DFT results

[PBEsol] Pb5C4Ge (P3m1): volume = 20.7 Å³ per atom
[PET-OMat-S (machine-learned potential)] orthorhombic TaRuIrCo (No. 47), (100) biaxial strain, ε = -1.5%: volume = 13.8 Å³ per atom
[SevenNet-0 (machine-learned potential)] tetragonal Al8Te3Se2S3 (No. 99) (remark: doubtful: it relaxed to a cell whose proportions differ from the given one's by over 8%; without LO-TO splitting): top optical phonon = 444 cm⁻¹
[r2SCAN] CaRuO3 (Imma) (remark: doubtful): volume = 11.4 Å³ per atom [measured: CaRuO3 (Pnma): volume 11.29 Å³/atom (diffraction)]